Calculated properties

SnSTe, two-dimensional crystal
functional: DFT (LDA)
density of states within about 0.2 eV of the Fermi level: 0.585 states/eV per atom

ordered Si<sub>0.5</sub>Ge<sub>0.5</sub>O<sub>2</sub> (space group P1, triclinic)
functional: DFT-PBEsol
remark: doubtful
hole mass (harmonic mean over directions): 5.367 m_e

anduoite (ruthenium diarsenide), uniaxial strain ∥ [010]: +0.75%
functional: SevenNet-l3i5 (machine-learned potential)
volume: 17 Å³ per atom
experiment: unstrained RuAs2 (Pnnm): volume 16.61 Å³/atom (diffraction)

Mg<sub>5</sub>Zn<sub>2</sub>O<sub>7</sub> (space group C2/m, monoclinic), uniaxial strain ∥ [010]: +3%
functional: HSE06@PBE
calculated band gap: 4.9 eV

MoNb2CN2 (space group P3m1)
functional: DFT-PBEsol
volume: 10 Å³ per atom

TiWS<sub>3</sub>Se (space group P3m1, trigonal), (0001) biaxial strain, ε = +0.75%
functional: DFT-PBE
remark: doubtful
density of states within about 0.2 eV of the Fermi level: 0.262 states/eV per atom

ordered AlAs<sub>0.5</sub>Sb<sub>0.5</sub> (space group R3m, rhombohedral), (11-20) biaxial strain, ε = +2%
functional: PBEsol+D3(BJ)
volume: 26 Å³ per atom

Ag<sub>3</sub>Cu<sub>3</sub>Bi<sub>2</sub> (space group Pmm2, orthorhombic), (001) biaxial strain, ε = -1.5%
functional: vdW-DF-cx
density of states within about 0.2 eV of the Fermi level: 0.384 states/eV per atom
energy relative to the unstrained cell: 1.035 meV/atom
mean in-plane stress, positive in tension: -0.681 GPa

In<sub>6</sub>CrO<sub>12</sub> (space group R-3, rhombohedral)
functional: PBEsol+U
remark: doubtful
electron effective mass: 1.92 electron masses

B20 PtAl (space group P213), at 9 GPa
functional: DFT-r2SCAN
volume: 14 Å³ per atom

InGa4Al3Sb8 (space group R3m)
functional: PBE+D4
remark: doubtful: it includes the strain energy of another functional's geometry
formation energy: -0.1 eV per atom

Ge<sub>2</sub>BiSbTe<sub>5</sub> (space group R3m, rhombohedral), (0001) biaxial strain, ε<sub>∥</sub> = -1.5%, ε<sub>⊥</sub> = 0
functional: rev-vdW-DF2
energy relative to the unstrained cell: 4.620 meV/atom
mean in-plane stress, positive in tension: -1.464 GPa

KBiHf<sub>2</sub>O<sub>6</sub> (space group Amm2, orthorhombic), at 15 gigapascals
functional: DFT-r2SCAN
calculated band gap: 4.3 eV

SbAsN<sub>2</sub>, two-dimensional crystal, strained +0.75% along both in-plane axes
functional: DFT-PBE
calculated smallest direct gap: 1.819 eV

RuCo<sub>3</sub>Si<sub>4</sub> (space group R3, rhombohedral), (0001) biaxial strain, ε<sub>∥</sub> = +2%, ε<sub>⊥</sub> = 0
functional: DFT-PBEsol
mean distance to the nearest neighbour: 2.320 Å
shortest distance from Ru to its first shell of neighbours: 2.366 Å
longest distance from Ru to its first shell of neighbours: 2.823 Å

Cs<sub>2</sub>TlBiI<sub>6</sub> (space group Fm-3m, cubic)
functional: DFT (LDA)
remark: doubtful: it includes the strain energy of another functional's geometry
formation energy: -1.2 eV per atom

tetragonal CuMnAs (space group P4/nmm), -1.5% biaxial strain in the (001) plane
functional: DFT-PBE
volume: 14 Å³ per atom

Sc<sub>2</sub>HfNbAg<sub>4</sub> (space group Pmm2, orthorhombic)
functional: DFT-PBE
density of states within about 0.2 eV of the Fermi level: 0.977 states/eV per atom

CoNi<sub>3</sub>Sn<sub>8</sub> (space group P4/mmm, tetragonal)
functional: SevenNet-l3i5 (machine-learned potential)
volume: 21 Å³ per atom

tetragonal BaTiO3 (space group P4mm), +1.5% biaxial strain in the (100) plane
functional: DFT-r2SCAN
calculated smallest direct gap: 2.673 eV
experiment: unstrained BaTiO3 (P4mm): smallest direct gap 3.05 eV (298 K, optical absorption)

SiSe<sub>2</sub> (silicon(IV) selenide) (space group I-42d, tetragonal)
functional: PET-OMat-S+D3(BJ) (machine-learned potential)
remark: without LO-TO splitting
highest zone-center phonon: 440 cm⁻¹
experiment: SiSe2 (bulk chain structure of edge-sharing tetrahedra, Ibam): highest zone-centre phonon 515 cm⁻¹ (Raman)

ZrWSiN (space group R3m, rhombohedral), at 10 gigapascals
functional: DFT (LDA)
volume: 13 Å³ per atom

TiSi<sub>3</sub>O<sub>8</sub> (space group C2/m, monoclinic)
functional: DFT-HSE06
calculated smallest direct gap: 3.505 eV

CdZnMn<sub>4</sub>O<sub>8</sub> (space group F222, orthorhombic), (001) biaxial strain, ε = +3%
functional: LDA+U
magnetic moment: 0.0 μB per atom